{"formula": "rhombohedral InO3V", "sg": "R3c", "case": "-3.6% [0001] uniaxial strain", "xc": "PET-OMat-S (machine-learned potential)", "volume [Å³/atom]": 11.7}
{"formula": "orthorhombic Ba2Cu3O7Y", "sg": "Pmmm", "case": "under biaxial strain of +1% in the (001) plane", "xc": "DFT-PBEsol", "volume [Å³/atom]": 13.1, "measured": "unstrained Ba2Cu3O7Y (Pmmm): volume 13.24 Å³/atom (diffraction)"}
{"formula": "tetragonal CaO6Sn2Sr", "sg": "P4/mmm", "case": "under 4 GPa", "xc": "PET-OMAD-S (machine-learned potential)", "volume [Å³/atom]": 12.9}
{"formula": "monoclinic GeNi4Si3", "sg": "Pm", "xc": "PET-OMat-S (machine-learned potential)", "volume [Å³/atom]": 12.5}
{"formula": "SiSn", "sg": "P-6m2", "xc": "DFT-PBEsol", "volume [Å³/atom]": 26.9}
{"formula": "hexagonal N2W", "sg": "P6_3/mmc", "case": "+1.2% [0001] uniaxial strain", "xc": "DFT-PBE", "volume [Å³/atom]": 9.7, "measured": "unstrained N2W (R-3m): volume 13.18 Å³/atom (diffraction)"}
{"formula": "AlSc2N3", "sg": "C2/m", "case": "C2/m order with 44% unlike pairs", "xc": "DFT-PBE", "volume [Å³/atom]": 10.5}
{"formula": "Zn8S5Se3", "sg": "P3m1", "xc": "MACE-MPA-0 (machine-learned potential)", "volume [Å³/atom]": 21.5}
{"formula": "trigonal N3NbTa2", "sg": "P3", "case": "-0.8% [11-20] uniaxial strain", "xc": "SevenNet-0 (machine-learned potential)", "volume [Å³/atom]": 11.6}
{"formula": "Na", "sg": "Im-3m", "xc": "PW91", "volume [Å³/atom]": 36.5, "measured": "volume 37.71 Å³/atom (5 K, diffraction)"}
{"formula": "TaCr5N6", "sg": "P-6m2", "xc": "MACE-MPA-0 (machine-learned potential)", "volume [Å³/atom]": 8.7}
{"formula": "tetragonal Ba2FeNbO6", "sg": "P4/mmm", "case": "under biaxial strain of -0.75% in the (001) plane", "xc": "MACE-MPA-0 (machine-learned potential)", "volume [Å³/atom]": 13.9}
{"formula": "trigonal Al3As2Ga3N3P", "sg": "P31m", "case": "under biaxial strain of -2.4% in the (0001) plane", "xc": "DFT-PBEsol", "volume [Å³/atom]": 15.5}
{"formula": "tetragonal AgNiO2", "sg": "P-4m2", "xc": "DFT-PBEsol", "volume [Å³/atom]": 11.6, "measured": "AgNiO2 (R-3m): volume 11.45 Å³/atom (diffraction)"}
{"formula": "monoclinic O8SiSn3", "sg": "P2/m", "case": "under 20 GPa", "xc": "DFT-PBEsol", "volume [Å³/atom]": 10.2}
{"formula": "rhombohedral Al2LaO6Sb", "sg": "R32", "xc": "DFT-PBE", "volume [Å³/atom]": 11.0}
{"formula": "tetragonal NbO6Sr2Ti", "sg": "P4/mmm", "case": "under biaxial strain of +3% in the (100) plane", "xc": "DFT (LDA)", "volume [Å³/atom]": 12.7}
{"formula": "rock-salt ScN", "sg": "Fm-3m", "xc": "revTPSS", "volume [Å³/atom]": 11.5, "measured": "volume 10.94 Å³/atom (diffraction)"}
{"formula": "tetragonal AuBr4Li3", "sg": "I4/mmm", "xc": "DFT-PBE", "volume [Å³/atom]": 22.7}
{"formula": "pyrite-type CoSe2", "xc": "DFT-PBEsol", "volume [Å³/atom]": 15.7, "measured": "volume 16.76 Å³/atom (diffraction)"}
{"formula": "trigonal CuGe2O5Sn", "sg": "P3m1", "xc": "rev-vdW-DF2", "volume [Å³/atom]": 14.8}
{"formula": "rock-salt INa", "case": "under 0.5 GPa", "xc": "SevenNet-l3i5 (machine-learned potential)", "volume [Å³/atom]": 33.8, "measured": "INa (Fm-3m) at ambient pressure: volume 33.90 Å³/atom (diffraction)"}
{"formula": "trigonal AlGaInSb3", "sg": "P3m1", "xc": "optB88-vdW", "volume [Å³/atom]": 32.6}
{"formula": "rhombohedral K2NbO6Ta", "sg": "R3m", "case": "under biaxial strain of +3% in the (0001) plane", "xc": "PET-OMAD-S (machine-learned potential)", "volume [Å³/atom]": 13.3}